Q: What does DD-RSH-CAM with spin-orbit coupling give for BaTiTeO6 in P312?
A: The calculated E_g is 6.01 eV.

Q: What does r²SCAN give for L21 Co2TiAl?
A: The V/N is 12.3 Å³ per atom.

Task: estimate the r²SCAN result for CaNiSn3 in I4mm.
Answer: V/N 23.8 Å³ per atom

Task: estimate the PBE0 result for MgBeTe2 in I-42d.
Answer: calculated E_g 3.51 eV

Q: What does phonons at Γ and the response to a field (r2SCAN+rVV10) give for SiSe2 in P42/nmc (temperature: 300, carriers: holes, doping: 19)?
A: The AMSET input static dielectric constant ε_0 is 8.2 and the effective polar optical phonon energy is 42 meV.

Task: estimate the Boltzmann equation in r2SCAN, with Hg's mass set to 112.4 result for Hg3CdTe4 in P-43m (temperature: 300, mass of: Hg, mass: 112.4) (remark: without scattering by electrons).
Answer: Tr(κ_ph)/3 at T = 300 K from the phonon Boltzmann equation at the r2SCAN level, with one atomic species assigned a different mass 1.12 W/m·K, lattice thermal conductivity along the most conductive direction at 300 K (BTE, r2SCAN, atomic mass of one element changed) 1.12 W/m·K, lowest directional κ_L at 300 K (r2SCAN, phonon BTE, mass of one element altered) 1.12 W/m·K, κ_lat anisotropy ratio (max/min) at 300 K from the r2SCAN phonon BTE with mass substitution on a single element 1.00, direction-averaged κ_L at 300 K without isotope scattering (r2SCAN phonon BTE, modified atomic mass for one element) 1.12 W/m·K and r2SCAN phonon thermal conductivity in the a direction at 300 K from Boltzmann transport theory with one element's mass artificially altered 1.12 W/m·K

Q: What does Boltzmann equation in r2SCAN give for NaMgSb in P4/nmm?
A: The off-diagonal share of the lattice thermal conductivity at 300 K from r2SCAN Boltzmann transport is 3.86 %, the κ_L,max/κ_L,min (r2SCAN, 300 K) is 1.69, the minimum over directions of the r2SCAN lattice thermal conductivity (LTC) at 300 K is 1.65 W/m·K, the r2SCAN average phonon linewidth-to-frequency ratio at 300 K is 3.8 % and the average lattice thermal conductivity at 300 K from the Boltzmann transport equation with r2SCAN is 2.41 W/m·K.

Task: estimate the r2SCAN+rVV10 result for Ge3TeSe2 in P3m1.
Answer: E_f -0.13 eV atom⁻¹

Task: estimate the DD-r2SCANH with spin-orbit coupling result for baddeleyite-type TaON.
Answer: smallest vertical gap relative to the band gap E_g, both from DD-r2SCANH 0.22 eV

Task: estimate the r²SCAN result for Au5Si2 in Cmcm.
Answer: width of the energy window where the principal components of Re ε differ in sign 0.00 eV, chroma in the L*a*b* color space 10, CIELAB L* 84.4, redness (a*) 1, b* 10 and minimum ħω_p over polarizations 4.18 eV

Q: What does r2SCAN+rVV10 give for BaZnBiAs in I4/mmm?
A: The E_f is -0.79 eV atom⁻¹.

In the lab, AgBF4 (Pnma) shows a volume of 12.09 Å³/atom (diffraction).
Q: What does AFQMC on the volume (with the RPA's size correction and r2SCAN+rVV10's curve) give for AgBF4 in Pnma?
A: The volume from auxiliary-field quantum Monte Carlo is 12.01 Å³ per atom.